| Formula | Space group | Case | experiment | Method | Remark | Result |
|---|---|---|---|---|---|---|
| aluminum niobium vanadium oxide Al$_{2}$NbVO$_{8}$ | F$\bar{4}$3m | 1 + 1 superlattice | - | HSE06 | - | ΔE$_{f}$ -2.67 eV per atom |
| Eu$_{2}$Li$_{2}$Te$_{2}$HF | P$\bar{4}$m2 | 1 + 1 superlattice | - | HSE06 | - | maximum local spin moment 6.717 μ_B |
| monoclinic SnPb3SeSTe2 | Cm | (1+1) SL | - | WC | doubtful: it includes the strain energy of another functional's geometry | ΔE$_{f}$ -0.40 eV per atom |
| HfTiCu$_{3}$ intermetallic | P4mm | 1 + 1 superlattice | - | PBEsol | - | theoretical density 9.620 g cm⁻³; average nearest-neighbor distance 2.602 Å; lattice constant a 3.180 Å; c 14.24 Å; mean Ti–neighbor distance (10 nearest neighbors) 2.704 Å; mean Hf–neighbor distance (10 nearest neighbors) 2.791 Å |
| calcium magnesium niobium nitride CaMgNbN$_{3}$ | C2 | - | - | MS-B86bl | - | CBM effective mass 0.60 m0 |
| hafnium zirconium nickel silicide HfZrNi$_{4}$Si$_{4}$ | Cmme | 2 + 2 superlattice | - | MACE-MPA-0 (machine-learned potential) | - | Voigt–Reuss–Hill shear modulus 79.50 GPa; VRH Young's modulus 204.6 GPa; ν$_{H}$ 0.286; longitudinal wave speed c$_{L}$ in a polycrystal 5.961 km/s; speed of sound (shear waves, polycrystal) 3.261 km/s; Θ$_{D}$ (elastic) 452.4 K |
| RbAlAsH | R3m | - | - | r²SCAN | - | ΔE$_{f}$ -0.58 eV per atom |
| Sr$_{2}$La$_{2}$CoRh intermetallic | Amm2 | 1 + 1 superlattice | - | optB86b-vdW | doubtful: it includes the strain energy of another functional's geometry | ΔE$_{f}$ -0.22 eV per atom |
| LaRhIn$_{2}$ intermetallic | Cmcm | - | volume 22.85 Å³/atom (diffraction) | PET-OMat-S (machine-learned potential) | - | mean atomic volume 23.7 A^3/atom |
| B82-Zr2Al | P63/mmc | - | Zr2Al (phase not stated): band gap 0 eV (metallic, no gap) | WC | - | calculated E$_{g}$ 0.00 eV |
| calcium magnesium sulfide CaMg$_{2}$S$_{3}$ | P$\bar{3}$m1 | - | - | HSE06 | - | mean atomic volume 19.3 A^3/atom |
| PdRhAl$_{4}$ intermetallic | P4/nmm | 2 + 2 superlattice | - | MACE-MPA-0 (machine-learned potential) | - | bulk modulus B$_{0}$ 110 GPa |
| zirconium nickel gold silicide ZrNiAuSi$_{2}$ | I$\bar{4}$m2 | - | - | r²SCAN | - | mean atomic volume 15.3 A^3/atom |
| PNBrCl | Cm | 1 + 1 superlattice | - | HSE06+D3 | - | theoretical density 2.484 g cm⁻³; average nearest-neighbor distance 1.824 Å; lattice constant a 7.063 Å; unit-cell edge length b 12.36 Å; c 4.912 Å; conventional unit cell angle β 90.29 deg |
| A15 Ta$_{3}$Au | - | - | - | r²SCAN | - | ΔE$_{f}$ -0.05 eV per atom |
| cadmium tin selenide CdSnSe | Cmme | - | - | r²SCAN | - | mean atomic volume 26.3 A^3/atom |
| Hf$_{6}$MnInBi intermetallic | P$\bar{6}$ | - | - | MACE-MPA-0 (machine-learned potential) | - | Voigt–Reuss–Hill shear modulus 45.96 GPa; VRH Young's modulus 120.8 GPa; c$_{11}$ 169.5 GPa; c$_{12}$ 84.24 GPa; c$_{13}$ 90.07 GPa; c$_{33}$ 122.1 GPa |
| HfNi$_{4}$Hg intermetallic | F$\bar{4}$3m | - | - | PET-OMat-S (machine-learned potential) | - | ΔE$_{f}$ -0.33 eV per atom |
| Mg$_{5}$Y intermetallic | Cmmm | - | - | r2SCAN+rVV10 | doubtful: it includes the strain energy of another functional's geometry | ΔE$_{f}$ -0.05 eV per atom |
| Ir$_{3}$Co intermetallic | I4/mmm | - | - | MACE-MPA-0 (machine-learned potential) | - | mean atomic volume 13.7 A^3/atom |
| manganese iron tin silicide Mn$_{2}$Fe$_{4}$SnSi | P4/mmm | 1 + 1 superlattice | - | WC | doubtful: the average over energy may be far from the value at the Fermi level itself, and can even change the other way | spin polarisation of the electronic states near the Fermi level 61.43 % |
| wurtzite GaP | P6$_{3}$mc | - | GaP (F-43m): bulk modulus 88.7 GPa | PBEsol | - | bulk modulus B$_{0}$ 85 GPa |
| InBiTeSe | R3m | 1 + 1 superlattice | - | r²SCAN | - | ΔE$_{f}$ -0.36 eV per atom |
| LiTlBr$_{2}$Cl$_{2}$ | Cm | 1 + 1 superlattice | - | HSE06+D3(BJ) | - | ΔE$_{f}$ -1.18 eV per atom |